Computed values

IrSn₂ in Fm3̄m, No. 225, +1.5% biaxial strain in the (110) plane by MS2 → average volume per atom 21 Å3/atom; vs observed: unstrained IrSn2 (Fm-3m): volume 21.22 Å³/atom (diffraction)
RuGa2 in Fddd by PET-MAD-S 1.6 (machine-learned potential) → average volume per atom 14 Å3/atom
Sc₂GeO₄ in R3̄m, No. 166, at 1.5 GPa by DFT (r2SCAN) → average volume per atom 13 Å3/atom
W2N3 in P63/mmc, at 1.5 GPa by rVV10 → average volume per atom 11 Å3/atom
Zn₂CdPb₄STe₆ in Cm, No. 8 by PET-MAD-S 1.6 (machine-learned potential) → average volume per atom 33 Å3/atom
NbC in P6̄m2, No. 187, -1.6% uniaxial strain along [0001] by BEEF-vdW → average volume per atom 12 Å3/atom; vs observed: unstrained NbC (Fm-3m): volume 11.16 Å³/atom (diffraction)
ordered SnS₁.₅Se₀.₅ in C2/m, No. 12 by MACE-MPA-0+D3(BJ) (machine-learned potential) → average volume per atom 23 Å3/atom
CdPo in F-43m by PBEsol+SOC → average volume per atom 38 Å3/atom; vs observed: volume 37.01 Å³/atom (diffraction)
MnCo₃Ga₂ in P3̄m1, No. 164, -1.2% uniaxial strain along [1-100] by DFT (r2SCAN) → average volume per atom 12 Å3/atom
CdCu₇S₅Se₃ in P3m1, No. 156 by SevenNet-0 (machine-learned potential) → average volume per atom 20 Å3/atom
Ca₂TiSnPN₃ in Pm, No. 6, -1.2% biaxial strain in the (001) plane by PET-OMAD-S (machine-learned potential) → average volume per atom 14 Å3/atom
In4GaB2Sb7 in Imm2 by MACE-MPA-0 (machine-learned potential) → average volume per atom 29 Å3/atom
In3Ga3AsP5 in Pm by DFT (r2SCAN) → average volume per atom 24 Å3/atom
ordered In₀.₈₇₅Al₀.₁₂₅N in Amm2, No. 38 by DFT (r2SCAN) → average volume per atom 15 Å3/atom
Nb8Fe in Fmmm by DFT (r2SCAN) → average volume per atom 17 Å3/atom
UCd₂O₅ in C2/c, No. 15, +1% biaxial strain in the (001) plane by DFT-PBEsol → average volume per atom 15 Å3/atom